Simulation summary

HZO (space group Pc) (+1.6% biaxial strain in the (001) plane) was studied in DFT-r2SCAN, where its calculated band gap equals 4.28 eV.
Within SevenNet-0 (machine-learned potential), Na₃Cl₂Br (space group P6̄m2) (+1.5% biaxial strain in the (0001) plane) is found to have a volume of 25.4 Å³ per atom.
Within DFT-r2SCAN, CdZn₃Se₄ (space group Pm) is found to have a calculated band gap of 1.61 eV. Experimentally, CdZn3Se4 (alloy, F-43m) has a band gap of 2.46 eV (film, 15 K, photoluminescence).
Within PET-OMAD-S (machine-learned potential), AlGaN₂ (space group P6̄m2) (remark: doubtful: it includes the strain energy of another functional's geometry) is found to have a formation energy of -0.54 eV per atom.
silver selenide (space group Pn3̄m) was studied in HSE06@PBE, where its calculated band gap equals 2.61 eV. In the lab, Ag2Se (P212121) shows a band gap of 0.15 eV.
Within DFT-r2SCAN, LiNi₂F₆ (space group P4₂nm) is found to have a largest spin moment on one atom of 2.080 μB.
Within DFT-PBEsol, rhombohedral Bi (space group R-3m) is found to have a volume of 34.4 Å³ per atom. Experimentally, it has a volume of 35.07 Å³/atom (78 K, diffraction).
Within SCAN, W₃GeSi₅ (space group Fmm2) (remark: doubtful) is found to have a density of states within about 0.2 eV of the Fermi level of 0.070 states/eV per atom.